{"compound": "(22-43)-oriented CuGa2Li6 surface", "space_group": "R-3m", "method": "DFT-r2SCAN", "work function [eV]": 3.09}
{"compound": "(012)-oriented GeSi7Ti4 surface", "space_group": "I212121", "method": "DFT-r2SCAN", "work function [eV]": 4.29}
{"compound": "(2-10)-oriented Cu13Ga2 surface", "space_group": "P-1", "method": "DFT-r2SCAN", "work function [eV]": 4.83}
{"compound": "dicobalt germanide (Co2Ge)", "space_group": "Pnma", "system": "(001) surface plane", "method": "DFT-r2SCAN", "work function [eV]": 4.64}
{"compound": "(211)-oriented FeB-type thorium monosilicide surface", "method": "DFT-r2SCAN", "work function [eV]": 3.13}
{"compound": "(112)-oriented GeLa2Ni2 surface", "space_group": "Immm", "system": "non-spin-polarized", "method": "DFT-r2SCAN", "work function [eV]": 2.96}
{"compound": "(001)-oriented Ge2RhSm2 surface", "space_group": "C2/m", "method": "DFT-r2SCAN", "work function [eV]": 3.27}
{"compound": "(100)-oriented tetragonal dimolybdenum nitride surface", "method": "DFT-r2SCAN", "work function [eV]": 3.96, "lab value": "Mo2N (phase not stated): work function = 5.33 eV"}
{"compound": "(112)-oriented C4RuSc3 surface", "space_group": "Immm", "method": "DFT-r2SCAN", "work function [eV]": 3.49}
{"compound": "(100)-oriented L10-ordered GaMn surface", "method": "DFT-r2SCAN", "work function [eV]": 3.99}
{"compound": "(121)-oriented D0a Cu3Ti surface", "method": "DFT-r2SCAN", "work function [eV]": 4.34}
{"compound": "(212)-oriented Fe13Ge2 surface", "space_group": "P-1", "method": "DFT-PBEsol", "work function [eV]": 4.90}
{"compound": "Pt2Si", "space_group": "I4/mmm", "system": "(112) surface", "method": "DFT-r2SCAN", "work function [eV]": 5.25, "lab value": "Pt2Si (I4/mmm): work function = 5.17 eV (photoemission in ultrahigh vacuum)"}
{"compound": "(01-15)-oriented mu-phase Fe6Ta7 surface", "method": "DFT-r2SCAN", "work function [eV]": 4.06}
{"compound": "CaCoSi2", "space_group": "Cmcm", "system": "(110) surface, no spin", "method": "DFT-r2SCAN", "work function [eV]": 2.89}
{"compound": "Nb3N2", "space_group": "R-3c", "system": "(11-20) surface", "method": "DFT-r2SCAN", "work function [eV]": 3.42}
{"compound": "(105)-oriented CaIr2Zr2 surface", "space_group": "I4/mmm", "method": "DFT-r2SCAN", "work function [eV]": 3.21}
{"compound": "AlTi4N3", "space_group": "P63/mmc", "system": "(10-12) surface", "method": "DFT-r2SCAN", "work function [eV]": 3.34}
{"compound": "(211)-oriented Fe4Ge2Y surface", "space_group": "P42/mnm", "method": "DFT-r2SCAN", "work function [eV]": 4.09}
{"compound": "(114)-oriented Ga2Mn5Si surface", "space_group": "I4/mmm", "method": "DFT-r2SCAN", "work function [eV]": 4.45}
{"compound": "(111)-oriented C3TaV5 surface", "space_group": "C2/m", "method": "DFT-r2SCAN", "work function [eV]": 4.27}
{"compound": "NdCo12B6", "space_group": "R-3m", "system": "(12-32) surface", "method": "DFT-r2SCAN", "work function [eV]": 4.21}
{"compound": "(10-11)-oriented Ga3Hf3Nb2 surface", "space_group": "P63/mcm", "method": "DFT-r2SCAN", "work function [eV]": 3.73}
{"compound": "(111)-oriented NiTc surface", "space_group": "I41/amd", "system": "non-spin-polarized", "method": "DFT-r2SCAN", "work function [eV]": 4.55}